DFT results

| compound | symmetry | case | functional | remark | calculated band gap [eV] | lab value |
|---|---|---|---|---|---|---|
| Ge2CO6 | C222 | on the lattice of Si2CO6 | PBE0@PBE | - | 6.93 | - |
| SiO2 | C2, #5 | - | HSE06@PBE | - | 7.47 | SiO2 (amorphous, fused silica): band gap 8.9 eV |
| SrCaTa2O6 | Amm2 | on the lattice of SrCaRu2O6 | PBEsol | - | 0.00 | - |
| ordered Sc0.5Al0.5N | Cm, #8 | - | HSEsol | - | 1.86 | - |
| ordered In0.25Ga0.25Al0.5N | Pm, #6 | +0.75% uniaxial deformation along [100] | PBEsol | - | 1.58 | - |
| Ni2Mo | P63/mmc, #194 | - | LAK | - | 0.00 | - |
| InAlAsN | Pmm2, #25 | - | PBE | - | 0.00 | - |
| ordered Ge0.25Si0.75O2 | P3, #143 | -4.5% strain along [1-100], no Poisson relaxation | HSE06@PBE | - | 6.71 | - |
| ordered HfSnS3.5Se0.5 | Cm, #8 | +3% uniaxial deformation along [001] | HSE06 | - | 0.78 | - |
| Mg4GeSnO8 | P2/m | - | HSE06 | - | 4.90 | - |
| Ga | Cmce, #64 | biaxial ε_∥ = +1.2%, (100) plane | PBE+rVV10L | - | 0.00 | unstrained Ga (Cmce): band gap 0 eV (a metal, no gap) |
| ordered In0.5Al0.5P0.5Sb0.5 | R3m, #160 | keeping the InGaPSb lattice | PBE | doubtful: the gap is so narrow that the bands may be crossed or inverted | 0.08 | - |
| ZrSSe | P3m1, #156 | - | HSE06 | - | 1.05 | ZrSSe (alloy, P-3m1): band gap 1.32 eV (optical absorption) |
| CoNi4Si10 | R-3m, #166 | +1.5% uniaxial deformation along [0001] | PBE | - | 0.00 | - |
| GaPO4 | I-4, #82 | - | revTPSS | - | 5.17 | GaPO4 (P3121): band gap 7.1 eV |
| ordered Sr0.5Ca0.5F2 | R-3m, #166 | - | B3LYP | - | 9.38 | - |
| ordered Ni2In0.5Ga0.5 | P-6m2, #187 | - | PBE | - | 0.00 | - |
| KNbO3 | Pm-3m, #221 | - | PBEsol | - | 1.51 | - |
| GaAl2B3N6 | P3m1, #156 | at 6 GPa | r2SCAN+rVV10 | doubtful: the gap is so narrow that the bands may be crossed or inverted | 0.04 | - |
| LiPF6 | R-3, #148 | biaxial ε_∥ = +1%, (0001) plane | PBE+D4 | - | 7.68 | - |
| ordered WSe0.5Te1.5 | P3m1, #156 | +2.4% uniaxial deformation along [11-20] | r²SCAN | - | 0.67 | - |
| wurtzite InN | P63mc | +0.75% uniaxial strain along [1-100] | HSE06 | - | 0.48 | unstrained InN (P63mc): band gap 0.7 eV (photoluminescence) |
| cubic BaTiO3 | Pm-3m, #221 | - | r²SCAN | - | 2.10 | band gap 3.41 eV (thermal gap from high-temperature equilibrium conductivity (above 600 C), conductivity minimum vs PO2) |
| ordered CdS0.2Se0.6Te0.2 | Imm2, #44 | - | HSE06 | - | 1.34 | - |
| Ba2NaRuO6 | Fm-3m, #225 | - | HSE06 | - | 0.00 | - |
| ordered In0.2Al0.8Sb | R3m, #160 | at 2 GPa | r²SCAN | - | 1.13 | - |
| InBN2 | Cmm2, #35 | - | optB88-vdW | doubtful: the gap is so narrow that the bands may be crossed or inverted | 0.12 | - |
| ordered PbS0.75Se0.25 | C2/m, #12 | - | r²SCAN | - | 0.70 | - |
| ordered GaP0.75As0.25 | P-4m2, #115 | biaxial ε_∥ = -1.6%, (001) plane | LDA | - | 1.07 | GaP0.75As0.25 (alloy, F-43m): band gap 2.12 eV (300 K, indirect, single-crystal epitaxial film, optical measurement) |
| ordered Ba0.5Sr0.5TiO3 | Amm2, #38 | - | HSE06 | - | 3.49 | Ba0.5Sr0.5TiO3 (alloy, Pm-3m): optical gap 3.2 eV (film, spin-coated at 8000 rpm on Si(100), annealed 850 C, reflectance Tauc plot) |
| Ni4GeSi3 | Pm | - | SCAN | - | 0.00 | - |
| fluorite-type SrCl2 | - | - | GW (G0W0 from PBE) | - | 7.49 | band gap 7.5 eV (Cl K and L2) |